## ScGaN₂ (space group C2/m), using the ScInN₂ cell parameters
mBEEF results
calculated direct gap E_g,dir: 1.193 eV

## TiNi₅P (space group P4/mmm)
DFT (r2SCAN) results
remark: without LO-TO splitting
ω_max(Γ): 387 cm^-1

## tricalcium tungstate (space group C2/m), uniaxial strain ∥ [100]: +3%
DFT (r2SCAN) results
longest O–neighbour distance in the first coordination sphere: 1.929 Å
average transverse strain: -0.624 %

## BaBeSbH (space group P3m1)
LAK results
cell volume per atom: 22.3 A^3/atom

## Cd3SbClI2 (space group Pm)
HSE12s results
effective mass of electrons: 0.20 m_0

## rhombohedral antimony telluride (space group R3̄m), uniaxial strain ∥ [11̄00]: -0.8%
rVV10 results
remark: without LO-TO splitting
ω_max(Γ): 156 cm^-1
observed: unstrained Sb2Te3 (rhombohedral, R-3m): highest zone-centre phonon 165 cm⁻¹ (Raman spectroscopy)

## nickel monosilicide (space group P6₃/mmc)
hybrid DFT (HSE06) results
remark: without LO-TO splitting
ω_max(Γ): 368 cm^-1
observed: NiSi (Pnma): highest zone-centre phonon 398 cm⁻¹ (film, Raman scattering at room temperature)

## bismuth oxysulfide (space group P3̄m1), biaxially strained by +1% in the (0001) plane
hybrid DFT (HSE06) results
unit-cell parameter a: 3.993 Å
unit cell dimension c: 6.701 Å
calculated density: 8.651 g/cc
mean nearest-neighbor separation: 2.428 Å
shortest Bi–neighbor distance in the first coordination shell: 2.293 Å
longest Bi–neighbour distance in the first coordination sphere: 2.401 Å